Simulation summary

Crystal & Space group & Case & experiment & Functional & Remark & Result \\
\hline
Ba$_{2}$CuO$_{3}$ & Immm & - & - & GGA-PBEsol & - & electronic DOS in a window of about ±0.4 eV centered on the Fermi energy 0.123 states/eV per atom \\
NbPt$_{3}$ & I4/mmm & - & - & WC & - & calculated bandgap energy 0.00 eV \\
NbMo$_{3}$ & P4/mmm & - & - & r²SCAN & - & E$_{form}$ -0.09 eV per atom \\
ordered Al$_{0.5}$Ga$_{0.5}$ & C2/m & superlattice with a 2 + 2 repeat & - & GGA-PBEsol & doubtful: it relaxed to a cell whose proportions differ from the given one's by over 8% & electronic DOS in a window of about ±0.4 eV centered on the Fermi energy 0.396 states/eV per atom \\
ZnSnO$_{3}$ & - & nanosheet & - & r²SCAN+D3(BJ) & - & E$_{form}$ -1.56 eV per atom \\
CrB-type YSi & - & - & band gap 0 eV (metallic, no gap) & LDA & - & calculated bandgap energy 0.00 eV \\
Ti$_{3}$Ta & Pmmn & - & - & r²SCAN & - & E$_{form}$ 0.07 eV per atom \\
tetragonal SiS$_{2}$ & - & - & SiS2 (Ibam): formation enthalpy -250 kJ/mol (298 K, thermochemical tables) & HSE & - & E$_{form}$ -0.70 eV per atom \\